DFT results

Formula & Space group & Case & observed & Theory & Cell volume per atom [Å3/atom] \\
\hline
K$_2$CuIrH$_6$ & P$\bar{3}$m1, trigonal & - & - & MACE-MPA-0+D3(BJ) (machine-learned potential) & 13.2 \\
Na$_2$NiZnO$_4$ & P2/m, monoclinic & -1.2% uniaxial strain along [100] & - & HISS & 9.8 \\
Mo2O3 & R-3c & - & - & PBEsol & 10.3 \\
Ag3NiCu2Sn2 & Amm2 & - & - & SevenNet-0 (machine-learned potential) & 16.7 \\
ordered Si$_{0.5}$Ge$_{0.5}$ & P$\bar{3}$m1, trigonal & -0.75% biaxial strain in the (0001) plane & - & r2SCAN & 21.1 \\
zinc-blende GaN & - & +2.25% uniaxial strain along [111] & unstrained GaN (P63mc): volume = 11.52 Å³/atom (diffraction) & PBEsol & 11.5 \\
ordered Ta$_{0.5}$Nb$_{1.5}$Se & P4mm, tetragonal & - & - & HSE06+D3(BJ) & 17.2 \\
InGaPoSe2 & Cc & - & - & PBEsol & 31.2 \\